Calculations on the (110) surface of TiVSi4 (space group F222) (8.1 Å film) with optB86b-vdW yield an electronic DOS in a window of about ±0.2 eV centered on the Fermi energy of 0.672 states/eV per atom.
With DFT-LDA, we obtain for tungsten at the osmium position (W_Os) in double perovskite Ba2LiOsO6 (on 1 of 4 sublattice sites) an a of 7.999 Å, a mean dopant–neighbour distance over the 6 closest atoms of 1.926 Å and a relative variation of the volume per atom of 0.757 %.
Calculations on In2AlGaS6 (space group No. 146) with SCAN yield a calculated widest gap in the density of states around EF of 1.470 eV and a calculated E_LUMO − E_HOMO of 1.470 eV.
With HSE06@PBE, we obtain for the 4H-SiC(10-10) surface (5.4-Å-thick slab passivated with hydrogen) an ionization potential of 5.73 eV.
With HSE06+D3(BJ), we obtain for the (010) surface of H-LaBO3 (space group P21/m) (7.7 Å film) a calculated direct band gap of 5.315 eV.
With DFT-LDA, we obtain for a sheet of Ge2SSe (space group P21/m) (2 layers) an ionization potential of 4.94 eV. Measurements on Ge2SSe (alloy, Pnma) find an ionisation energy of 5.6 eV (XPS).
With GGA-PBE, we obtain for the NiAg3(111) surface (space group No. 221) (film thickness 4.5 Å) (remark: doubtful: it includes the strain energy of another functional's geometry) a γ_surf of 0.89 J/m².
Calculations on the (001) surface of theta-Al2O3 (space group C2/m) (16.5 Å film) with PET-OMat-S (machine-learned potential) yield a γ_surf of 1.46 J/m². When Al2O3 (phase not stated) is measured, the mean surface energy is 0.905 J/m² (polycrystal).
Calculations on the (001) surface of α-cristobalite SiO2 (space group P41212) (5.3 Å film) with GGA-PBE yield a ⟨dNN⟩ of 1.577 Å, a distance between the top and bottom atomic planes of the slab of 4.339 Å and a separation of the closest pair of atoms of 1.529 Å.
With DFT-LDA, we obtain for a two-dimensional (2D) nanosheet of vulcanite (CuTe) (3 layers thick) a WF of 4.60 eV.
Calculations on CdZnCl4 (space group C2/m) with HSE06@PBE yield a calculated direct band gap of 5.168 eV.
With r²SCAN, we obtain for a thin (001)-oriented layer of NbC (≈9 Å thick, Nb → Hf substitution at the outermost Nb sites) a WF of 3.47 eV.
With GGA-PBE, we obtain for sodium at the hafnium position (Na_Hf) in ordered Hf0.5Zr0.5N (space group No. 187) (Na doping level: 25%) (remark: doubtful: the average over energy may be far from the value at the Fermi level itself, and can even change the other way) an electronic DOS in a window of about ±0.4 eV centered on the Fermi energy of 0.301 states/eV per atom.
With r²SCAN, we obtain for a neutral vacancy on the hafnium sublattice (V_Hf) in AlB2-type HfB2 (space group No. 191) (24-atom supercell) an electronic DOS in a window of about ±0.4 eV centered on the Fermi energy of 0.149 states/eV per atom.
Calculations on a neutral vacancy on the germanium sublattice (V_Ge) in BaSrGe2O6 (space group No. 123) (40-atom supercell) with GGA-PBE (remark: doubtful) yield an electronic DOS in a window of about ±0.4 eV centered on the Fermi energy of 0.433 states/eV per atom.
Calculations on the C54-TiSi2(100) surface (film thickness 3.6 Å) with DFT-LDA yield a WF of 4.11 eV. In experiments on TiSi2 (Fddd), the work function is 3.95 eV.
With GGA-PBEsol, we obtain for titanium at the scandium position (Ti_Sc) in ScNi2 (space group No. 227) (on 1 of 8 sublattice sites) an a of 6.787 Å, a mean dopant–neighbour distance over the 16 closest atoms of 2.818 Å and a relative variation of the volume per atom of -1.052 %.
With WC, we obtain for ε-Ti2N (space group No. 136) (remark: doubtful: it includes the strain energy of another functional's geometry) a heat of formation of -1.47 eV atom⁻¹. As measured, it has a formation enthalpy of -397.4 kJ/mol, or -1.373 eV/atom (handbook value quoted as experimental).
With GGA-PBEsol, we obtain for the ordered In0.4Ga0.6As(11-20) surface (space group No. 160) (film thickness 8.2 Å) an E_vac − E_CBM of 3.97 eV.
Calculations on a two-dimensional (2D) nanosheet of graphite (C) (space group No. 194) (4 layers thick) with vdW-DF2 yield a cleavage energy Ecl of 0.44 J/m².
With DFT-LDA, we obtain for a neutral vacancy on the antimony sublattice (V_Sb) in rhombohedral Sb2Te3 (space group No. 166) (35-atom supercell) (remark: doubtful) a total spin moment per cell of 0.000 μB and a largest single-site spin moment (m_max) of 0.000 μB.
With PET-OMat-S (machine-learned potential), we obtain for the neutral vacancy (V_Li) in bcc Li (pure-element reservoirs, 54-atom supercell) a defect formation enthalpy ΔHf of 0.48 eV. In experiments on Li (Im-3m), the vacancy formation energy is 0.48 eV (high end of differing experimental values).
Calculations on α-PbO2-type SnO2 with PW91 (remark: doubtful: it includes the strain energy of another functional's geometry) yield a heat of formation of -1.65 eV atom⁻¹. As measured, SnO2 (P42/mnm) has a formation enthalpy of -138.7 kcal/mol (298 K, CO/CO2 equilibrium).
Calculations on the NbS2(100) surface (space group No. 136) (film thickness 15.0 Å) with GGA-PBEsol yield a γ_surf of 0.55 J/m².